* PbHg$_4$S$_4$Se in R3m: PET-OMAD-S (machine-learned potential) E$_{form}$ -0.2 eV/atom
* CaAl$_3$Zn in I4mm: BEEF-vdW E$_{form}$ -0.3 eV/atom
* SrPdAg$_4$ in P$\bar{6}$m2: PET-OMat-S (machine-learned potential) E$_{form}$ -0.3 eV/atom
* HfPdCoSi$_2$ in I$\bar{4}$m2: DFT-r2SCAN E$_{form}$ -0.6 eV/atom
* Pt2RhCu5 in I4/mmm: DFT-PBEsol E$_{form}$ -0.1 eV/atom
* La2IrCuC in P4/mmm: DFT-PBEsol E$_{form}$ -0.3 eV/atom
* SrMgHgN$_2$ in I4mm: DFT-PBEsol E$_{form}$ -0.2 eV/atom
* Ir2CoNi in I-4m2: RPA@r2SCAN E$_{form}$ 0.0 eV/atom
* CsYSe$_2$ in P$\bar{3}$m1: DFT (LDA) E$_{form}$ -1.8 eV/atom
* Ga$_3$AlN$_3$As in Pm: vdW-DF-cx (remark: doubtful: it includes the strain energy of another functional's geometry) E$_{form}$ -0.5 eV/atom
* Hf$_2$TaIrO$_8$ in Cmm2: DFT-r2SCAN E$_{form}$ -2.9 eV/atom
* HfNbCGa in P6$_3$mc: DFT-HSE06 (remark: doubtful: it includes the strain energy of another functional's geometry) E$_{form}$ -0.8 eV/atom
* Mg4PdTl in I422: r2SCAN+rVV10 E$_{form}$ -0.2 eV/atom
* Ti$_2$Ru in I4/mmm: optB88-vdW (remark: doubtful: it includes the strain energy of another functional's geometry) E$_{form}$ -0.5 eV/atom
* Ca4H6BrCl in C2/m: r2SCAN+D3(BJ) E$_{form}$ -1.2 eV/atom
* CaScAu$_2$Pb$_2$ in P$\bar{3}$m1: DFT-HSE06 E$_{form}$ -0.5 eV/atom
* Rb$_4$AuI$_2$Cl in P2/m: PBEsol+D3 E$_{form}$ -1.5 eV/atom
* ordered Ga$_{0.4}$Al$_{0.6}$P$_{0.4}$Sb$_{0.6}$ in R3m: DFT (LDA) (remark: doubtful: it includes the strain energy of another functional's geometry) E$_{form}$ -0.2 eV/atom
* RuGa$_2$ in I4/mmm: DFT-HSE06 (remark: doubtful: it includes the strain energy of another functional's geometry) E$_{form}$ -0.5 eV/atom; vs lab value: RuGa2 (Fddd): formation enthalpy = -0.425 eV per atom (give or take 0.017, by direct synthesis calorimetry)
* Ba$_2$SnPbO$_6$ in C2/m: DFT-HSE06 E$_{form}$ -2.0 eV/atom
* LiPr$_2$O$_3$H in Immm: mBEEF (remark: doubtful: it includes the strain energy of another functional's geometry) E$_{form}$ -2.7 eV/atom
* MgZn$_2$Se$_3$ in Cm: DFT-HSE06 E$_{form}$ -1.0 eV/atom
* CaNiAu in Imma: DFT-PBEsol E$_{form}$ -0.4 eV/atom
* SbGaO$_3$ in Pcca: DFT-HSE06 E$_{form}$ -1.6 eV/atom